β-Ti
functional: r²SCAN+rVV10
mean atomic volume: 17.7 Å³ per atom
measured: volume = 17.68 Å³/atom (298 K, diffraction)

tetragonal PbTiO3, at 4 GPa
functional: r2SCAN meta-GGA
ΔV/V_0: -6.098 %

α-NaFeO2
functional: SCAN
remark: not the ground state; doubtful: it includes the strain energy of another functional's geometry
total-energy difference E − E_P41212: -58.23 meV atom⁻¹

rock-salt ZrN (Fm-3m, no. 225), -1.5% biaxial strain in the (001) plane
functional: DFT (PBE)
mean atomic volume: 11.9 Å³ per atom
measured: unstrained ZrN (Fm-3m): volume = 11.99 Å³/atom (diffraction)

AlBNAs (P-6m2, no. 187), -1% uniaxial strain along [11-20]
functional: optB88-vdW
theoretical energy band gap: 0.00 eV

ZnPbSSe (R3m, no. 160)
functional: revPBE
remark: doubtful: it includes the strain energy of another functional's geometry
formation energy per atom: -0.48 eV per atom

GeS (R3m, no. 160)
functional: DFT-LDA
mean atomic volume: 18.8 Å³ per atom
measured: GeS (Pnma): volume = 20.48 Å³/atom (diffraction)

GeC3Si6 (Cm, no. 8), +2% biaxial strain in the (001) plane, other dimensions held
functional: GFN1-xTB (tight binding)
strain energy E_s: 11.15 meV atom⁻¹
mean in-plane normal stress in the tension-positive convention: 5.571 GPa

zeta phase FeZn13, +1.6% biaxial strain in the (001) plane
functional: DFT (PBEsol)
mean atomic volume: 14.0 Å³ per atom
measured: unstrained FeZn13 (C2/m): volume = 14.66 Å³/atom (293 K, diffraction)

HfTaSi2 (Immm)
functional: r2SCAN meta-GGA
theoretical energy band gap: 0.00 eV

HgMgSeTe (R3m, no. 160)
functional: RPBE
incompressibility: 36 GPa

HfZr (P-6m2, no. 187), +2% biaxial strain in the (0001) plane
functional: r2SCAN meta-GGA
mean atomic volume: 23.5 Å³ per atom

GeSi2 (Cm, no. 8), +1.5% uniaxial strain along [001]
functional: Tersoff (force field)
strain energy E_s: 1.904 meV atom⁻¹
σ_uniaxial (tensile > 0): 1.959 GPa

K3TeF (Pm-3m, no. 221), +1.2% biaxial strain in the (001) plane
functional: DFT (PBEsol)
mean atomic volume: 29.0 Å³ per atom

hexagonal K3Sb, +2% biaxial strain in the (0001) plane
functional: DFT-LDA
theoretical energy band gap: 0.41 eV
measured: K3Sb (hexagonal, P63/mmc): band gap = 1.1 eV (n-type photocathode)

Cs2AuTlI6 (P4/mmm, no. 123), at 2 GPa
functional: DFT (PBE)
theoretical energy band gap: 0.00 eV